Simulation summary

## orthorhombic Y3PtO (space group Cmcm, #63)
r2SCAN+rVV10 results
shear modulus: 41 GPa
Young's modulus: 108 GPa

## tetragonal PbSe2 (space group I4/mcm, #140)
r2SCAN meta-GGA results
shear modulus: 20 GPa
Young's modulus: 54 GPa

## Pd7B3 (space group P63mc)
r2SCAN meta-GGA results
shear modulus: 56 GPa
Young's modulus: 153 GPa

## orthorhombic SrCd4Ge2 (space group Cmmm, #65)
r2SCAN meta-GGA results
shear modulus: 21 GPa
Young's modulus: 57 GPa

## C36 MgNi2 (space group P6_3/mmc, #194)
r2SCAN meta-GGA results
shear modulus: 68 GPa
Young's modulus: 176 GPa

## orthorhombic Mn4FeCo3 (space group Immm, #71)
r2SCAN meta-GGA results
shear modulus: 94 GPa
Young's modulus: 232 GPa

## tetragonal Cs2NbSeBr5 (space group I4mm, #107)
r2SCAN+rVV10 results
shear modulus: 8 GPa
Young's modulus: 21 GPa

## tetragonal BaAg6Ga2 (space group P4/mmm, #123)
r2SCAN meta-GGA results
shear modulus: 21 GPa
Young's modulus: 57 GPa

## orthorhombic Li5BaAg2 (space group Immm, #71)
r2SCAN+rVV10 results
shear modulus: 9 GPa
Young's modulus: 24 GPa

## orthorhombic Hf24PbSi15 (space group Imm2, #44)
r2SCAN meta-GGA results
shear modulus: 100 GPa
Young's modulus: 244 GPa

## rhombohedral CaPdF6 (space group R-3, #148)
r2SCAN meta-GGA results
shear modulus: 16 GPa
Young's modulus: 38 GPa

## tetragonal PrMnO4 (space group I4_1/amd, #141)
r2SCAN meta-GGA results
shear modulus: 38 GPa
Young's modulus: 103 GPa

## monoclinic Co3AlSi5 (space group C2/c, #15)
r2SCAN meta-GGA results
shear modulus: 61 GPa
Young's modulus: 164 GPa

## orthorhombic AgAl3As2Te2 (space group Cmm2, #35)
r2SCAN+rVV10 results
shear modulus: 27 GPa
Young's modulus: 71 GPa

## B13C2 (space group R-3m)
r2SCAN meta-GGA results
shear modulus: 165 GPa
Young's modulus: 399 GPa
experimental value: shear modulus 203 GPa, Young's modulus 475 GPa

## double perovskite Sr2LuBiO6
r2SCAN meta-GGA results
shear modulus: 73 GPa
Young's modulus: 186 GPa